When Gd2VC4 [Ibam, #72] is calculated with PBE+U, the formation energy per atom is -0.18 eV per atom.

When AgBi2 [I4/mmm] is calculated with PBEsol, the formation energy per atom is 0.10 eV per atom.

When Cd5ZnO6 [Cm] is calculated with PBEsol, the formation energy per atom is -1.07 eV per atom.

We ran LDA on HfZr2S6 [Immm, #71] (remark: doubtful: it includes the strain energy of another functional's geometry) and found that its formation energy per atom is -1.62 eV per atom.

We ran LAK on Fe2CoNi [P4/mmm, #123] (remark: doubtful: it includes the strain energy of another functional's geometry) and found that its formation energy per atom is -0.06 eV per atom.

When AgCuIn4 [I422, #97] is calculated with LDA, the formation energy per atom is -0.02 eV per atom.

We ran PET-OMat-S (machine-learned potential) on RuCu3 [C2/m] and found that its formation energy per atom is 0.20 eV per atom.

We ran LDA on gallium antimonide [Immm, #71] and found that its formation energy per atom is 0.01 eV per atom. In the lab, GaSb (F-43m) shows a formation enthalpy of -41.86 kJ/mol (298 K).

We ran PBEsol on trigonal LaSc3B4O12 and found that its formation energy per atom is -3.13 eV per atom.

When Co5SiC2 [I4/mcm, #140] is calculated with PBE, the formation energy per atom is 0.17 eV per atom.

When CoPbH3 [Cmcm] is calculated with LDA (remark: doubtful: it includes the strain energy of another functional's geometry), the formation energy per atom is 0.10 eV per atom.

When zinc silicon nitride [P-6m2, #187] is calculated with rVV10, the formation energy per atom is 0.35 eV per atom.

When PbHfSi3O9 [P-6c2, #188] is calculated with BLYP, the formation energy per atom is -2.79 eV per atom.

When FePt2Ni [P2/m, #10] is calculated with SCAN (remark: doubtful: it includes the strain energy of another functional's geometry), the formation energy per atom is -0.29 eV per atom.

When Ti3VO6 [Cmmm, #65] is calculated with PBE+U, the formation energy per atom is -3.00 eV per atom.

When beta-silicon nitride (P63/m symmetry prior to optimization) is calculated with vdW-DF, the formation energy per atom is -1.15 eV per atom. Experiment gives it a formation enthalpy of -828 kJ/mol, or -1.226 eV/atom (powder, 298.15 K, fluorine combustion calorimetry).

When copper stannate [C2/m, #12] is calculated with SevenNet-l3i5 (machine-learned potential), the formation energy per atom is -1.08 eV per atom.

When LuSc2AlN4 [I-4m2] is calculated with PET-MAD-S 1.6 (machine-learned potential), the formation energy per atom is -1.87 eV per atom.

We ran PBE on β-GaAlO3 and found that its formation energy per atom is -2.43 eV per atom.

When In2CS [R3m, #160] is calculated with r²SCAN+rVV10, the formation energy per atom is 0.08 eV per atom.

When rock-salt indium nitride is calculated with LDA, the formation energy per atom is -0.04 eV per atom. When InN (wurtzite, P63mc) is measured, the formation enthalpy is -4.6 kcal/mol (298 K).

When SrV2O6 [Fm-3m] is calculated with r2SCAN, the formation energy per atom is -2.67 eV per atom.

We ran PBE+D3(BJ) on W4S5Se3 [Cm] (Cm order with 45% unlike pairs) and found that its formation energy per atom is -0.80 eV per atom.

When MnAsS [Pnma, #62] is calculated with WC (remark: not the ground state), the formation energy per atom is -0.29 eV per atom.